rMS-RPBEl gives silver indium selenide (space group R-3m) a DOS within ~0.2 eV of E_F of 0.302 states/eV per atom and an average v_F of 3.891 10⁵ m/s.
hybrid DFT (HSE06) gives Ni2SiO4 (space group Fd-3m) (-1.5% biaxial strain in the (111) plane) (remark: without LO-TO splitting) a highest-frequency Γ mode without LO–TO splitting of 865 cm⁻¹. Experiment gives unstrained Ni2SiO4 (Fd-3m) a highest zone-centre phonon of 848 cm⁻¹ (Raman).
DFT (r2SCAN) gives Ti2NiAl3 (space group R-3m) a lowest optical phonon frequency at Γ (imaginary shown as negative) of 124.9 cm⁻¹.
DFT (r2SCAN) predicts that Li1 Lu1 Zn1 (space group P-62m) has a lattice parameter a of 6.764 Å, a unit cell dimension c of 4.528 Å, a D_calc of 6.865 g/cm3, an average nearest-neighbor distance of 2.745 Å and a mean separation ⟨d⟩ between zinc and its 3 closest neighbors of 2.690 Å.
hybrid DFT (HSE06) gives Cd1 F4 Sr1 (space group I41/a) (remark: without LO-TO splitting) a highest-frequency Γ mode without LO–TO splitting of 386 cm⁻¹.
r2SCAN+rVV10 gives Ge2Bi2S5 (space group P-3m1) a formation energy from the elements of -0.36 eV per atom.
DFT (PBEsol) gives scheelite calcium tungstate (+1.5% biaxial strain parallel to (001)) an atomic volume of 13.0 Å³ per atom. When unstrained CaWO4 (I41/a) is measured, the volume is 13.03 Å³/atom (diffraction).
hybrid DFT (HSE06) gives V2CSn MAX phase (space group P63/mmc) a lowest optical phonon frequency at Γ (imaginary shown as negative) of 77.25 cm⁻¹.